Compound	Space group	Theory	Remark	Result	observed
cubic double perovskite TaScBa$_2$O$_6$	-	DFT-r2SCAN	-	ρ$_{calc}$ 7.061 g cm⁻³; mean distance to the closest neighbouring atom 2.196 Å; unit-cell parameter a 8.248 Å; average Sc-site bond length (6 nearest neighbors) 2.123 Å	a = 8.226 Å (powder, synchrotron X-ray diffraction)
ZrVS$_3$Te	No. 156	rVV10	-	ρ$_{calc}$ 4.429 g cm⁻³; mean distance to the closest neighbouring atom 2.546 Å; unit-cell parameter a 3.622 Å; cell parameter along the c axis 12.08 Å; average V-site bond length (3 nearest neighbors) 2.374 Å	-
Zr3CoZn2	P4/mmm	DFT-r2SCAN	not the ground state; doubtful	ρ$_{calc}$ 7.340 g cm⁻³; mean distance to the closest neighbouring atom 2.814 Å; unit-cell parameter a 3.264 Å; cell parameter along the c axis 9.840 Å; average Co-site bond length (8 nearest neighbors) 2.762 Å	-
PtScAs	No. 216	DFT-r2SCAN	-	ρ$_{calc}$ 9.049 g cm⁻³; mean distance to the closest neighbouring atom 2.658 Å; unit-cell parameter a 6.137 Å; average As-site bond length (4 nearest neighbors) 2.658 Å	-